[PBE] famatinite-type AsCu3Se4: density of electronic states g(E) within roughly 0.2 eV on either side of the Fermi level = 0.387 states/eV per atom
[PBEsol] 4H-metallic silver, P63/mmc symmetry prior to optimization: density of electronic states g(E) within roughly 0.2 eV on either side of the Fermi level = 0.273 states/eV per atom, average electron speed at the Fermi level = 13.53 10⁵ m/s
[PBE+D3(BJ)] NaCl-type mercury(II) telluride: density of electronic states g(E) within roughly 0.2 eV on either side of the Fermi level = 0.599 states/eV per atom, average electron speed at the Fermi level = 7.748 10⁵ m/s
[rSCAN] TaNbW2 (Pmmm): density of electronic states g(E) within roughly 0.2 eV on either side of the Fermi level = 0.741 states/eV per atom, average electron speed at the Fermi level = 6.257 10⁵ m/s
[PBEsol] B2 AuLu: density of electronic states g(E) within roughly 0.2 eV on either side of the Fermi level = 0.480 states/eV per atom, average electron speed at the Fermi level = 7.190 10⁵ m/s, ħω_p (directional average) = 5.878 eV, ρ × λ (directional average) = 11.45 10⁻¹⁶ Ω m²
[r2SCAN] alpha′-CoFe, at 15 GPa: density of electronic states g(E) within roughly 0.2 eV on either side of the Fermi level = 0.399 states/eV per atom, average electron speed at the Fermi level = 6.049 10⁵ m/s, largest atomic spin magnetic moment = 2.951 μ_B [expt.: CoFe (Pm-3m) at ambient pressure: ordered moment = 2.8 μB (for Fe, ordered alloy, approximate, neutron diffraction and magnetization)]
[PBE+D3(BJ)] Ag3In4 (I4/mmm, tetragonal), biaxial ε∥ = +1.5%, (001) plane: density of electronic states g(E) within roughly 0.2 eV on either side of the Fermi level = 0.330 states/eV per atom
[PBEsol] MgCu2 (Fd-3m), -0.75% biaxial strain in the (111) plane: density of electronic states g(E) within roughly 0.2 eV on either side of the Fermi level = 0.406 states/eV per atom, strain energy per atom = 1.086 meV per atom, mean biaxial stress (tension positive) = -1.537 GPa
[rev-vdW-DF2] AsBrSn2 (Amm2, orthorhombic), uniaxial [100] strain of -1.5% (remark: doubtful): density of electronic states g(E) within roughly 0.2 eV on either side of the Fermi level = 0.176 states/eV per atom
[LDA] NiAs-type CuSn, at 9 GPa: density of electronic states g(E) within roughly 0.2 eV on either side of the Fermi level = 0.304 states/eV per atom, average electron speed at the Fermi level = 11.77 10⁵ m/s
[rVV10] C4HfTa2W (R3m, rhombohedral): density of electronic states g(E) within roughly 0.2 eV on either side of the Fermi level = 0.302 states/eV per atom
[PBE] AlAs2Br2V (I-4m2, tetragonal), biaxial ε∥ = +1%, (001) plane (remark: doubtful): density of electronic states g(E) within roughly 0.2 eV on either side of the Fermi level = 0.995 states/eV per atom
[PW91] cobalt metal (Fm-3m, cubic), biaxial ε∥ = +1.2%, (001) plane: density of electronic states g(E) within roughly 0.2 eV on either side of the Fermi level = 1.204 states/eV per atom, average electron speed at the Fermi level = 3.671 10⁵ m/s, DOS spin polarization near EF = -74.09 %, largest atomic spin magnetic moment = 1.737 μ_B [expt.: Co (cubic close-packed (fcc), nanocrystalline, Fm-3m): ordered moment = 1.8 μB (film, 21.6 nm, for Co, 300 K, SQUID magnetometry)]
[PBEsol] Si6Ta2Ti (C222, orthorhombic): density of electronic states g(E) within roughly 0.2 eV on either side of the Fermi level = 0.235 states/eV per atom
[PBE] FeMnPt6 (P4/mmm, tetragonal): density of electronic states g(E) within roughly 0.2 eV on either side of the Fermi level = 0.795 states/eV per atom, DOS spin polarization near EF = 1.89 %, largest atomic spin magnetic moment = 3.627 μ_B
[PBEsol] alpha-tungsten silicide, (001) biaxial strain, ε∥ = +2%, ε⊥ = 0: density of electronic states g(E) within roughly 0.2 eV on either side of the Fermi level = 0.088 states/eV per atom, strain energy per atom = 17.81 meV per atom, mean biaxial stress (tension positive) = 10.28 GPa
[RPBE] Cu2In2SbSn (P-4m2, tetragonal): density of electronic states g(E) within roughly 0.2 eV on either side of the Fermi level = 0.330 states/eV per atom
[LAK] PtNiGe2 (Pmc21): density of electronic states g(E) within roughly 0.2 eV on either side of the Fermi level = 0.268 states/eV per atom
[r2SCAN] Co6NbW (P4/mmm, tetragonal), biaxial ε∥ = +3.6%, (001) plane: density of electronic states g(E) within roughly 0.2 eV on either side of the Fermi level = 0.933 states/eV per atom, strain energy per atom = 36.86 meV per atom, mean biaxial stress (tension positive) = 13.43 GPa
[r²SCAN+rVV10] TiTaNi3Al3 (R3m): density of electronic states g(E) within roughly 0.2 eV on either side of the Fermi level = 0.280 states/eV per atom
[PBEsol] CoO3P (P4mm, tetragonal), at 5 GPa: density of electronic states g(E) within roughly 0.2 eV on either side of the Fermi level = 0.498 states/eV per atom
[LDA] InLiO (P4/mmm, tetragonal), biaxial ε∥ = -1.5%, (001) plane: density of electronic states g(E) within roughly 0.2 eV on either side of the Fermi level = 0.138 states/eV per atom, strain energy per atom = 3.234 meV per atom, mean biaxial stress (tension positive) = -2.938 GPa
[r2SCAN] C2NbTi (P-6m2, hexagonal): density of electronic states g(E) within roughly 0.2 eV on either side of the Fermi level = 0.561 states/eV per atom, average electron speed at the Fermi level = 3.127 10⁵ m/s
[PBEsol] CGeSnTi (R3m, rhombohedral): density of electronic states g(E) within roughly 0.2 eV on either side of the Fermi level = 0.614 states/eV per atom, average electron speed at the Fermi level = 4.639 10⁵ m/s